Crystal, Space group, Case, Functional, Mean atomic volume [Å³/atom], experiment
Zn3SSeTe, P3m1, -1.5% biaxial strain in the (0001) plane, DFT-PBE, 23.8, -
tetragonal Rb₄HCl₃, P4/mmm, -0.5% biaxial strain in the (100) plane, DFT-PBEsol, 33.2, -
Ti₃C₂Si MAX phase, -, +1.5% biaxial strain in the (0001) plane, DFT-PBE, 12.4, unstrained Ti3C2Si (P63/mmc): volume = 11.96 Å³/atom (diffraction)
cubic nickel monoselenide (NiSe), Fm3̄m, -, DFT-PBE, 15.7, NiSe (P63/mmc): volume = 15.55 Å³/atom (diffraction)
monoclinic PtNi₅Ge₂Si₄, Pm, +3% biaxial strain in the (010) plane, DFT-PBEsol, 12.5, -
α-NaOH, Cmcm, -, DFT-PBE, 11.2, NaOH (P21/m): volume = 10.98 Å³/atom (diffraction)
orthorhombic Eu₂PrZn₂Al₁₀, Imm2, -, PBE+U, 20.8, -
rhombohedral Sn₂SSe, R3̄m, -, r²SCAN+rVV10, 25.4, -
rhombohedral SrAl₂HfO₆, R32, -, DFT-PBEsol, 10.1, -
orthorhombic Zn₃MoN₄, Pmc2₁, -, WC, 12.4, "Zn3MoN4 (Pmn21): volume = 12.33 Å³/atom (295 K, diffraction)"
hexagonal MgIr₆Ga₆, P6/mmm, -, DFT-PBEsol, 15.6, -
Co2AgCu2, R-3m, -1.2% biaxial strain in the (0001) plane, DFT-PBE, 12.6, -
Zn2SnGeO6, R3, -, DFT (LDA), 10.2, -
orthorhombic RuPd₂Ni₃Si₃, Amm2, -, SevenNet-l3i5 (machine-learned potential), 12.6, -
NbP, P-6m2, -, PET-OMAD-S (machine-learned potential), 15.5, -
CaCu5-type lanthanum pentanickel, P6/mmm, +1.6% biaxial strain in the (0001) plane, PET-OMat-S (machine-learned potential), 14.5, unstrained LaNi5 (P6/mmm): volume = 14.42 Å³/atom (diffraction)